Calculated properties

O6PbSnZr2 (P4/mmm) by SevenNet-l3i5 (machine-learned potential) → volume 14.8 Å³ per atom
LiNbO3 (Pna21) by MACE-MPA-0+D3(BJ) (machine-learned potential) → volume 10.8 Å³ per atom; vs measured: LiNbO3 (R3c): volume 10.63 Å³/atom (293 K, diffraction)
Co3NiRuSi10 (Cm), under 8 GPa by r²SCAN → volume 12.5 Å³ per atom
HfNbO8Zr2 (Amm2) by SevenNet-l3i5 (machine-learned potential) → volume 11.5 Å³ per atom
O6RuSnSr2 (P4/mmm), under 4 GPa by GGA-PBE (remark: not the ground state) → volume 12.9 Å³ per atom
CoNiSi4 (P4/mmm), -2.4% biaxial strain in the (001) plane by GFN1-xTB (tight binding) → volume 14.1 Å³ per atom
ordered In0.2Ga0.8Sb (R3m) by GGA-PBE → volume 31.3 Å³ per atom
Ta4MoS8 (P-3m1), +2.25% uniaxial strain along [0001] by optB88-vdW → volume 18.6 Å³ per atom
CoPt3GeSi3 (Pm), at 4 GPa by MACE-MPA-0 (machine-learned potential) → volume 14.4 Å³ per atom
γ-indium(II) selenide (R3m) by PBE+D3(BJ) → volume 29.3 Å³ per atom
IrMn3N (P-4m2), -2.4% [100] uniaxial strain by SevenNet-l3i5 (machine-learned potential) (remark: doubtful) → volume 11.7 Å³ per atom; vs measured: unstrained IrMn3N (Pm-3m): volume 11.98 Å³/atom (diffraction)
GaSbSeTe2 (Imm2), +0.5% uniaxial strain along [001] by PET-OMat-S (machine-learned potential) → volume 28.1 Å³ per atom
ordered Hf0.75Zr0.25S2 (Pmm2) by GGA-PBEsol → volume 19.7 Å³ per atom
Sn3SiS8 (Immm) by MACE-MPA-0 (machine-learned potential) → volume 22.6 Å³ per atom
ordered In0.5Ga0.5Se0.5Te0.5 (P-3m1) by PBE+D3(BJ) → volume 29.4 Å³ per atom
HfNbSi2C4 (P3m1), +0.75% uniaxial strain along [0001] by GGA-PBEsol → volume 12.6 Å³ per atom